Computed values

DD-RSH-CAM with spin-orbit coupling gives wurtzite TeZn a calculated band gap of 2.51 eV. As measured, TeZn (P63mc) has a band gap of 2.3 eV (nanostructure, micro-photoluminescence of single nanowires at room temperature).
an optimally tuned hybrid with spin-orbit coupling gives CuAl3As2Se2 in P-4m2 a calculated band gap of 2.24 eV.
r²SCAN gives orthorhombic HgTe2Tl5 in Pbam, #55 a calculated band gap of 0.00 eV.
HSE06 gives tetragonal GdO4V in I4_1/amd, #141 a calculated band gap of 4.52 eV.
HSE06 gives α-SnSe in Pnma a calculated band gap of 0.96 eV. Measurements on SnSe (Pnma) find a band gap of 0.96 eV (orthorhombic alpha-SnSe, single crystal, 300 K).
r2SCAN+rVV10 predicts that rhombohedral HoSn4Ti6 in R-3m, #166 (remark: 4f levels left out) has a calculated band gap of 0.00 eV.
r²SCAN gives Ti4GeSi3 in P21/m a calculated band gap of 0.00 eV.
HSE06 gives Ba2Bi2Te5 in P-3m1 (remark: without spin-orbit coupling) a calculated band gap of 0.88 eV.